First-principles data

## SiGe (space group Cm, No. 8)
HSE results
computed VBM–CBM gap: 1.07 eV
lab value: Si0.5Ge0.5 (alloy, amorphous): optical gap 1.45 eV (film, hydrogenated a-Si,Ge:H, about 50 at.% Ge, glow discharge, Tauc plot)

## CuInO2 (space group P4mm, No. 99), at 12 GPa
GGA-PBEsol results
computed VBM–CBM gap: 0.00 eV

## InAlPAs (space group R3m, No. 160)
GGA-PBEsol results
computed VBM–CBM gap: 1.16 eV

## AlN (space group P63/mmc), +1.5% uniaxial strain along [11-20], other dimensions held
GW (G0W0@PBE) results
computed VBM–CBM gap: 6.27 eV
lab value: unstrained AlN (wurtzite, P63mc): band gap 6.2 eV (300 K, direct)

## Ga2AlSbAs2 (space group I-4m2, No. 119)
HSE06@PBE results
computed VBM–CBM gap: 1.00 eV

## WMoS2Se2 (space group P3m1, No. 156), +1.2% biaxial strain in the (0001) plane
TASK results
computed VBM–CBM gap: 0.75 eV
lab value: WMoS2Se2 (alloy, P63/mmc): optical gap 1.74 eV (nanostructure, UV-Vis absorbance)

## CdZnTe2 (space group P3m1, No. 156), -1.5% biaxial strain in the (0001) plane
GGA-PBEsol results
computed VBM–CBM gap: 0.74 eV

## TiSi3O8 (space group C2), on the lattice of Si3GeO8
HSE results
computed VBM–CBM gap: 6.14 eV

## PbO, isolated sheet, +1.5% biaxial strain in its plane
HSE06@PBE results
computed VBM–CBM gap: 3.53 eV

## Ti2O3 (space group R-3m), at 3 GPa
GLLB-SC results
computed VBM–CBM gap: 1.88 eV
lab value: Ti2O3 (corundum, R-3c) at ambient pressure: band gap 0.1 eV (earlier experiment)

## CaZn2P2 (space group P-3m1), -0.75% biaxial strain in the (11-20) plane
GLLB-SC results
computed VBM–CBM gap: 1.41 eV

## PbCaZrSnO6 (space group F-43m, No. 216)
HSE results
computed VBM–CBM gap: 4.76 eV